With rSCAN, we obtain for monoclinic ordered ZrPtTe0.5SSe2.5 (Pm) a density of states within about 0.4 eV of the Fermi energy of 0.126 states/eV per atom.
Calculations on a neutral Sc-on-Se antisite in Sc5Se4S (I4/m) (30-atom cell) with HSE06 hybrid DFT yield a density of states within about 0.4 eV of the Fermi energy of 0.473 states/eV per atom.
With r2SCAN meta-GGA, we obtain for the (100) surface of Pt7SnSb2 (I4/mmm) (4.0 Å film) a surface energy γ of 1.33 J/m^2.
Calculations on In_Pd (site 2 of 2) in D024 TiPd3 (P63/mmc) (1 in 36) with r2SCAN meta-GGA yield a unit cell dimension a of 5.518 Å, a unit-cell edge length c of 9.059 Å, an average bond length at the dopant site (12 nearest neighbors) of 2.817 Å and a relative change in volume per atom of 0.976 %.
With HSE06+D3(BJ), we obtain for As_Se (next to 3 Bi) in trigonal Ca2Bi2Se5 (P-3m1) (5% As) a calculated electronic gap between occupied and empty levels of 0.000 eV.
With MACE-MPA-0 (machine-learned potential), we obtain for Re substituting for Mo in TiTaWMo (F-43m) (1 in 8) a substitution energy E_sub of -0.64 eV.
Calculations on Sb_Si in orthorhombic ZnSiO3 (Ibam) (1 in 8) with r²SCANh yield a calculated max. energy gap near EF of 1.923 eV, a calculated electronic gap between occupied and empty levels of 1.912 eV, a net magnetic moment of the simulation cell (spin only) of 1 Bohr magnetons and a maximum local spin moment of 0.203 Bohr magnetons.
Calculations on neutral V_Mg in tetragonal Mg2Pd9In (P4/mmm) (24-atom cell) with DFT (PBEsol) yield a density of states within about 0.4 eV of the Fermi energy of 0.885 states/eV per atom.
With DFT (PBEsol), we obtain for rhombohedral BaSr2Cu (R-3m) an E_form of 0.07 eV per atom.
Calculations on Rh3Ga2Al2 (R-3m) with r²SCAN+SOC yield a volume of 14.7 Å³/atom.
Calculations on neutral V_Si (site 4 of 5) in monoclinic Ta3Si5C8 (Pm) (32-atom cell, from the pure elements) with r2SCAN meta-GGA yield a formation energy E_f of 1.52 eV.
With DFT (PBEsol), we obtain for Bi_As in tetragonal La4Ge2As (I-42d) (1 in 4) a density of states within about 0.4 eV of the Fermi energy of 0.707 states/eV per atom.
With r2SCAN meta-GGA, we obtain for a monoclinic ordered Ga0.5Al0.5As0.25Sb0.75(010) slab (Cm) (10.7 Å film) an ionization potential (IP) of 4.99 eV.
Calculations on a neutral Ge-on-Ir antisite in TiMnIrGe (F-43m) (32-atom cell, from the pure elements) with r2SCAN meta-GGA yield a formation energy E_f of 3.82 eV.
Calculations on a neutral Zn interstitial in Mg6ZnAl (C2/m) (32-atom cell, from the pure elements) with PET-MAD-S 1.6 (machine-learned potential) yield a formation energy E_f of 0.85 eV.
With r2SCAN meta-GGA, we obtain for orthorhombic MgPdCuO4 (Imma) a unit cell dimension a of 5.754 Å, a lattice parameter b of 5.963 Å and a unit-cell edge length c of 9.009 Å.
Calculations on a (010) film of Cs4RuO4 (about 13 Å thick (on the ordered crystal's own axes)) with HISS yield an electron affinity of 2.60 eV.
With r²SCAN+SOC, we obtain for a tetragonal YRh2Ga2(100) slab (P4/nmm) (8.4 Å film) a density of states within about 0.2 eV of the Fermi energy of 0.457 states/eV per atom.
With HSE06 hybrid DFT, we obtain for tetragonal ordered Pt3Si0.75Ge0.25 (P-42m) a volume of 14.7 Å³/atom.
With HISS+SOC, we obtain for orthorhombic ordered InSe0.5S0.5 (Pmn21) a calculated bandgap energy of 2.41 eV.
Calculations on a tetragonal Ti3CN2(100) slab (P4/nmm) (4.5 Å film) with HSE06 hybrid DFT yield a calculated bandgap energy of 0.00 eV.
Calculations on neutral V_In in cubic CaCu4In (F-43m) (24-atom cell) with HSE12s yield a density of states within about 0.4 eV of the Fermi energy of 0.312 states/eV per atom.
Calculations on a tetragonal Mg5Y(101) slab (P4/mmm) (6.7 Å film) with r²SCAN+D3(BJ) (remark: doubtful) yield a density of states within about 0.2 eV of the Fermi energy of 0.835 states/eV per atom.
Experiment gives ScCuO2 (R-3m) an optical gap of 3.88 eV (3-layer polytype, powder, UV-vis absorption spectra). With Hartree-Fock, we obtain for delafossite ScCuO2 (R-3m) a calculated max. energy gap near EF of 12.03 eV and a calculated electronic gap between occupied and empty levels of 12.03 eV.
Calculations on rhombohedral Sc4CuAg3O8 (R-3m) with MACE-MPA-0 (machine-learned potential) yield a volume of 14.0 Å³/atom.
With DFT (PBEsol), we obtain for a tetragonal ScAlGe(100) slab (P4/nmm) (11.6 Å film) a surface energy γ of 1.32 J/m^2.
Calculations on a hexagonal Y3CuAl5(10-10) slab (P-62m) (12.0 Å film) with HSE06 hybrid DFT (remark: doubtful) yield a density of states within about 0.2 eV of the Fermi energy of 0.337 states/eV per atom.
With PET-MAD-S 1.6 (machine-learned potential), we obtain for orthorhombic Ti3AuAl2 (Cmmm) a bulk modulus B of 129 GPa.
Calculations on Ta_U in cubic Ba2UMnO6 (Fm-3m) (1 in 4) with SOGGA yield a substitution energy E_sub of 0.80 eV.
With r2SCAN meta-GGA, we obtain for a tetragonal Hf5MoRu4(110) slab (P4/mmm) (4.5 Å film) a mean nearest-neighbour distance of 2.616 Å, a vertical distance between the film's topmost and bottommost nuclei of 2.395 Å and a shortest interatomic distance of 2.602 Å.
Calculations on the (0001) surface of Mg2In7 (P-31m) (7.3 Å film) with BEEF-vdW (remark: doubtful: it includes the strain energy of another functional's geometry) yield a surface energy γ of 0.34 J/m^2.
Calculations on monoclinic Sn2InSbTe5 (P21) with r²SCAN+rVV10 yield an E_form of -0.25 eV per atom.